First-principles data

Bi₂S₃ (P31c) by DFT-HSE06 -> average electron effective mass 0.25 m_0 [experiment: Bi2S3 (Pnma): electron mass = 0.76 m_e (polycrystal, 3.4e+19 carriers per cm³, 295 K)]
B₂S₂O₉ (C2), +0.5% biaxial strain parallel to (001) by rev-vdW-DF2 -> average electron effective mass 0.68 m_0
Mg₄Mo₃WN₈ (Imm2), -1% biaxial strain parallel to (001) by DFT-PBEsol -> average electron effective mass 0.58 m_0
AuInGeSe2S2 (C2), +1.6% uniaxial strain along [100] by DFT-r2SCAN -> average electron effective mass 0.16 m_0